Compound	Symmetry	Case	Method	Remark	Result	observed
Ge6Si5Ta	C2	-	GFN1-xTB (tight binding)	-	elastic Debye temperature θD 266.9 K	-
monoclinic copper germanium sulfide	-	-	optB88-vdW	doubtful: the gap is so narrow that the bands may be crossed or inverted	calculated Eg 0.1 eV	band gap = 1.59 eV (exciton photoluminescence)
InGaS3 (indium gallium sulfide)	P63/mmc	-	DFT-PBE	-	elastic stiffness c44 34.88 GPa	-
WMoN2 (tungsten molybdenum nitride)	Pnnm	biaxially strained by -0.8% in the (001) plane	PET-OMat-S (machine-learned potential)	-	energy difference ΔE with respect to the unstrained lattice 2.833 meV per atom; average in-plane stress (tensile positive) -5.591 GPa	-
NiAs-type chromium antimonide	-	uniaxial [11-20] strain of +2%	PET-OMat-S (machine-learned potential)	-	energy difference ΔE with respect to the unstrained lattice 2.051 meV per atom; applied uniaxial stress (σ > 0 for tension) 1.629 GPa	-
calcium orthogermanate (Ca2GeO4)	P21/c	lattice fixed to that of Ca2SiO4	MACE-MPA-0 (machine-learned potential)	-	VRH shear modulus G 37.76 GPa; VRH-averaged elastic modulus E 100.7 GPa; ν (Hill average) 0.333; polycrystalline longitudinal sound velocity 6.407 km/s; transverse elastic wave velocity in the polycrystal 3.206 km/s; elastic Debye temperature θD 444.2 K	-
PdPtGe	Pm	+0.8% biaxial strain in the (010) plane	DFT-PBE	-	N(E) within ~0.2 eV of EF 0.239 states/eV per atom; energy difference ΔE with respect to the unstrained lattice 0.513 meV per atom; average in-plane stress (tensile positive) 0.745 GPa	-
Zn3SeTe2	P-3m1	-	DFT-PBEsol	-	mass density 6.910 g/cm3; average nearest-neighbor distance 2.739 Å; lattice constant a 3.886 Å; c-axis length 9.743 Å; average of the 6 shortest interatomic distances from the Zn site 2.772 Å	-
ZnAl4 intermetallic	R-3m	-	PET-OMat-S (machine-learned potential)	-	V/N 16 Å³ per atom	-
LuInGa2O6 (lutetium indium gallium oxide)	P-3m1	-	DFT-PBEsol	-	V/N 12 Å³ per atom	-
Hg7Se3Te5Zn	R3m	-	DFT-r2SCAN	-	V/N 32 Å³ per atom	-
Sr2TiSnO6 (strontium titanium tin oxide)	Fm-3m	uniaxial [110] strain of +2%	DFT-PBE	-	hole effective mass (harmonic mean over directions) 1.117 mₑ	-
Ta3Nb3Br16	Cm	+0.5% biaxial strain in the (001) plane	PBE+D3(BJ)	-	lattice constant a 12.27 Å; b lattice parameter 7.079 Å; c-axis length 13.50 Å; mass density 6.245 g/cm3; average nearest-neighbor distance 2.618 Å; minimum distance from Nb to its nearest neighbors 2.568 Å	-
K6NI3	Fm-3m	-	PET-MAD-S 1.6 (machine-learned potential)	-	formation enthalpy -0.9 eV/atom	-
FeNi2	Fd-3m	-	DFT-PBE	-	net magnetization 1.4 μB per atom	FeNi2 (alloy, Fm-3m): saturation moment per atom = 1.444 μB (2 K, SQUID)
Fe5Co3 intermetallic	Im-3m	biaxially strained by -0.8% in the (001) plane	EAM (force field)	-	energy difference ΔE with respect to the unstrained lattice 0.683 meV per atom; average in-plane stress (tensile positive) -1.183 GPa	-
CuPt-ordered AsGa2P	R3m	-	optB88-vdW	-	calculated lowest direct band-gap energy E_dir 0.615 eV	GaP0.5As0.5 (alloy, F-43m): smallest direct gap = 2.04 eV (polycrystal, 1e+17 carriers per cm³, 300 K, electroreflectance)
silicon carbide (SiC)	P-6m2	-	DFT (LDA)	-	elastic stiffness c33 559.6 GPa; elastic stiffness c44 113.0 GPa; ν (Hill average) 0.178; polycrystalline longitudinal sound velocity 11.77 km/s; transverse elastic wave velocity in the polycrystal 7.369 km/s; elastic Debye temperature θD 1099 K	SiC (3C, F-43m): Debye temperature = 1200 K (300 K); SiC (P63mc): Poisson's ratio = 0.17 (ceramic, X-ray elastic constant from (2.0.15) plane, sintered, textured, X-ray diffraction under bending); SiC (phase not stated): longitudinal speed of sound = 11.73 km/s (ultrasonic), transverse speed of sound = 7640 m/s (ceramic, density 3.1 g/cm3, acoustic microscopy pulse echo)
face-centered cubic platinum	-	-	DFT-PBE	-	elastic stiffness c44 64.90 GPa	C44 = 76.5 GPa (single crystal, 300 K)
H3NaOV	P-1	-	PET-OMat-S (machine-learned potential)	not the ground state	V/N 11 Å³ per atom	-
w-aluminum nitride	-	biaxially strained by +0.75% in the (0001) plane	DFT-PBE	-	ε(0) 9	unstrained AlN (P63mc): static permittivity = 8.9 (at 1 GHz)
Li2Zr2MnF14 (lithium zirconium manganese fluoride)	C2/m	-	PBE+U	-	net magnetization 0.2 μB per atom	-
InGaAlSb3 (indium gallium aluminum antimonide)	Imm2	uniaxial [001] strain of -1%	PET-MAD-S 1.6 (machine-learned potential)	-	frequency of the lowest Γ-point optical mode (negative values denote imaginary frequencies) 47.06 cm^-1	-
Li2Ag3In3 intermetallic	Cm	(001) in-plane biaxial strain of +3%, no out-of-plane cell relaxation	PET-OMAD-S (machine-learned potential)	-	energy difference ΔE with respect to the unstrained lattice 13.11 meV per atom; average in-plane stress (tensile positive) 3.553 GPa	-